Within HSE12s+SOC, AlB2P2As [#5] is found to have a calculated band gap of 1.3 eV.
the Hf4C3 (10-11) surface [#166] (t_film = 11.3 Å) was studied in r2SCAN meta-GGA, where its mean nearest-neighbour distance equals 2.198 angstrom, its height difference between the highest and lowest nuclei in the film equals 10.49 angstrom and its shortest interatomic distance equals 2.026 angstrom.
Ta2MoCo9 [#164] was studied in DFT (PBEsol), where its elastic tensor component C33 equals 542.2 GPa, its elastic tensor component C44 equals 144.1 GPa, its VRH Poisson's ratio equals 0.260, its longitudinal wave speed c_L in a polycrystal equals 6.422 km/s, its S-wave velocity of the polycrystalline material equals 3.658 km/s and its Debye temperature derived from elastic moduli equals 537.8 K.
Cs3VO2S2 [#44] was studied in HISS, where its calculated smallest direct gap equals 3.849 eV.
Antimony substituting for sulfur (site 1 of 2) in SrCa5S6 [#12] (1 of 18 replaced) was studied in HSE06 hybrid DFT, where its energy of substitution equals 4.4 eV.
Within HSE06 hybrid DFT, CsIF6 [R-3] is found to have a calculated largest energy gap near the Fermi level of 5.395 eV and a calculated HOMO-LUMO gap of 5.395 eV.
Neutral antisite zinc on the palladium sublattice (next to 2 Hf, 4 Pd and 6 Zn) in HfPd6Zn5 [#65] (calculated in a cell of 36 atoms) was studied in DFT (PBEsol), where its density of states within about 0.4 eV of the Fermi energy equals 0.363 states/eV per atom.
Within DFT (PBEsol), gallium substituting for indium (site 6 of 7) in In7P2As2Sb3 [#160] (14.3% Ga doping) is found to have a calculated HOMO-LUMO gap of 0.000 eV.
Ga4PBi3 [P-43m] was studied in DFT-LDA, where its formation energy equals 0.0 eV per atom.
Within r2SCAN meta-GGA, molybdenum substituting for niobium (site 1 of 3) in Nb3WSi2C6 [#156] (1 of 9 replaced) (remark: doubtful: the average over energy may be far from the value at the Fermi level itself, and can even change the other way) is found to have a density of states within about 0.4 eV of the Fermi energy of 0.425 states/eV per atom.
the Ti4RuAlN2 (11-20) surface [#187] (t_film = 7.3 Å) was studied in DFT (PBEsol), where its E_vac − E_F equals 3.5 eV.
Within r2SCAN meta-GGA, a neutral O vacancy (next to 1 Hf and 2 Sn) in HfSnO4 [I-4m2] (30-atom cell) is found to have a mean outward relaxation of the nearest neighbours around the defect of -0.089 angstrom and a max. displacement of host atoms of 0.246 angstrom.
the Ba2TaO4 (001) surface [#139] (t_film = 19.9 Å) was studied in r2SCAN meta-GGA, where its mean nearest-neighbour distance equals 2.226 angstrom, its height difference between the highest and lowest nuclei in the film equals 17.55 angstrom and its shortest interatomic distance equals 1.953 angstrom.
Phosphorus substituting for oxygen (next to 2 Hf, 1 Mg and 1 Zn) in MgZnHfO4 [#74] (1 of 16 replaced) was studied in DFT (PBEsol), where its total spin moment m_s of the cell equals 1 μ_B and its max. atomic spin moment m_s equals 0.363 μ_B.
Within PBEsol+D3, the (010) surface of SrMg2O3 [Immm] (6.2 Å film) (remark: doubtful: it includes the strain energy of another functional's geometry) is found to have a γ_surf of 1.4 J/m^2.
the SrO2 (100) surface [#71] (t_film = 10.5 Å) was studied in DFT (PBEsol), where its calculated band gap equals 1.6 eV.
the CaAg2Ge2 (100) surface [#139] (t_film = 8.6 Å) was studied in r2SCAN+rVV10 (remark: doubtful), where its density of states within about 0.2 eV of the Fermi energy equals 0.412 states/eV per atom.
Within MS1, the SrScP (100) surface [#129] (t_film = 22.9 Å) is found to have a density of states within about 0.2 eV of the Fermi energy of 0.755 states/eV per atom.
the CoPd2 (001) surface [#139] (t_film = 11.1 Å) was studied in r2SCAN meta-GGA, where its E_vac − E_F equals 4.7 eV.
Within HSE06+D3(BJ), Bi3Sb3O3AsS5 [#8] (pair in the close arrangement) is found to have a calculated HOMO-LUMO gap of 0.000 eV.
NdCuGa3 [#107] was studied in DFT (PBEsol), where its density of states within about 0.2 eV of the Fermi energy equals 1.232 states/eV per atom, its spin polarization near E_F equals 74.35 % and its max. atomic spin moment m_s equals 3.056 μ_B. Experimentally, it has an ordered moment of 2.33 μB (single crystal, for Nd, 0.3 K, single-crystal neutron diffraction).
Within HSE06 hybrid DFT, the SrCaAuAl (010) surface [#38] (t_film = 4.4 Å) (remark: doubtful) is found to have a density of states within about 0.2 eV of the Fermi energy of 0.549 states/eV per atom.
Within PET-MAD-S 1.6 (machine-learned potential), a neutral H interstitial in LaCu3Ga4 [P4/mmm] (32-atom cell, from the pure elements) is found to have a defect formation energy of -0.2 eV.
Within HSE06 hybrid DFT, YGe2NbO8 [#119] is found to have a calculated largest energy gap near the Fermi level of 4.549 eV and a calculated HOMO-LUMO gap of 4.549 eV.
P substituting for N (next to 6 Al) in YSc2Al3N6 [P-3m1] (1 in 24) was studied in r2SCAN meta-GGA (remark: doubtful: it includes the strain energy of another functional's geometry), where its energy of substitution equals 3.7 eV.
Within SOGGA, Mg2Ag3PdAl4 [#1] is found to have a volume of 17 Å^3/atom.
A neutral oxygen interstitial defect in PtPd3Al3Ge [#146] (32 atoms per supercell, pure elements as reference) was studied in HSE06 hybrid DFT (remark: doubtful: it includes the strain energy of another functional's geometry), where its defect formation energy equals -0.8 eV.
Within rVV10, indium substituting for sulfur (site 1 of 3) in TiS3 [#11] (1 of 24 replaced) is found to have an energy of substitution of 0.7 eV.
Mg2SeIBr [#12] was studied in rVV10, where its G_Hill equals 12.97 GPa, its VRH Young's modulus equals 33.67 GPa, its highest Γ-point phonon frequency of the simulation cell equals 308.1 cm^-1, its excess enthalpy over a mechanical mixture of P-3m1 Mg2SeI2 and P-3m1 Mg2SeBr2 equals -0.227 meV per atom and its VRH Poisson's ratio equals 0.298.
The (110) surface of GdPd2In [Fm-3m] (4.8 Å film) was studied in PBEsol+SOC (remark: doubtful), where its density of states within about 0.2 eV of the Fermi energy equals 1.179 states/eV per atom.
Within r2SCAN meta-GGA, the MnCoGe (10-10) surface [#189] (t_film = 10.5 Å) is found to have a density of states within about 0.2 eV of the Fermi energy of 0.285 states/eV per atom, a spin polarization near E_F of 33.73 % and a max. atomic spin moment m_s of 3.979 μ_B.
Neutral antisite gallium on the aluminum sublattice in chalcopyrite GaAlAs2 (40 atoms per supercell, pure elements as reference) was studied in HSE06 hybrid DFT, where its defect formation energy equals 0.3 eV.